According to G0W0@r2SCAN, Ba$_{3}$AlN$_{3}$ (P6$_{3}$/m) (start: r²SCAN) has a min. E$_{g}$^dir (G0W0, r2SCAN start) of 1.10 eV and an E$_{g}$,dir − E$_{g}$ (G0W0 on r2SCAN) of 0.07 eV. At the G0W0@r2SCAN level, CdZnSe2 (P-4m2) (start: r²SCAN) shows a min. E$_{g}$^dir (G0W0, r2SCAN start) of 2.12 eV and an E$_{g}$,dir − E$_{g}$ (G0W0 on r2SCAN) of 0.00 eV. In the lab, CdZnSe2 (alloy, F-43m) shows a band gap of 2.1 eV (experimental value quoted from Adachi's 2009 compilation).